First-principles data

cobalt (Co) (Fd-3m, No. 227)
functional: GGA-PBE
magnetic moment per atom: 1.7 μ_B/atom
observed: Co (P63/mmc): saturation moment per atom 1.72 μB (single crystal, Magnetization curves down to 2.4 K)

Co2TiSnO6 (R3, No. 146)
functional: GGA-PBE
magnetic moment per atom: 0.6 μ_B/atom